First-principles data

In experiments on SrRuO3 (Pnma), the band gap is 0 eV (a metal, no gap). cubic monostrontium ruthenate was studied in rSCAN, where its calculated band gap equals 0.00 eV.

Cs2TaOBr5 (I4mm) (at 4.5 GPa) was studied in SG4, where its calculated band gap equals 1.51 eV.

Within HSE06, Mg₄Sc₆HfZr (I4/mmm) (+2% (001) biaxial strain, out-of-plane dimension fixed) is found to have a calculated band gap of 0.00 eV.

Cd2GeSiN4 (I-42m) was studied in PBEsol, where its calculated band gap equals 0.49 eV.

Ru2NiAl2 (I4mm) (+2.4% uniaxial strain along [001]) was studied in HSE06, where its calculated band gap equals 0.00 eV.

Within PBEsol, NiNbGe₂ (P4/nmm) (opposite spins on successive (100) layers) is found to have a calculated band gap of 0.00 eV.

RbCaH3 (Pm-3m) (+2.4% biaxial strain in the (001) plane, other dimensions held) was studied in HSE06, where its calculated band gap equals 4.46 eV.

Within r2SCAN, Co₄NiVS₈ (R3m) (ε_biax = +3% in the (0001) plane) (remark: doubtful: the gap is so narrow that the bands may be crossed or inverted) is found to have a calculated band gap of 0.10 eV.

LiRhSi2 (P21/m) was studied in HSE06, where its calculated band gap equals 0.00 eV.

Y₂Co₂In (P4/mbm) was studied in HSE06, where its calculated band gap equals 0.00 eV.

Experiment gives La2Te3 (I-43d) a band gap of 1.4 eV. Within r2SCAN, lanthanum sesquitelluride (La₂Te₃) (Fddd) is found to have a calculated band gap of 1.43 eV.

Within LDA, HgMg₂S₂Se (P3m1) is found to have a calculated band gap of 0.66 eV.

CaZnC₂O₆ (R-3) was studied in MS1, where its calculated band gap equals 4.71 eV.

In the lab, Kr (solid) shows a band gap of 11.6 eV (ionization to conduction band bottom). krypton (Kr) (R-3m) was studied in r²SCAN+D3(BJ), where its calculated band gap equals 8.05 eV.

Within BEEF-vdW, UNi₄Al (F-43m) (ε_biax = +1% in the (001) plane) is found to have a calculated band gap of 0.00 eV.

Within HSE06, Al4Se4TeS (Pmm2) (+3% biaxial strain in the (100) plane, other dimensions held) is found to have a calculated band gap of 3.01 eV.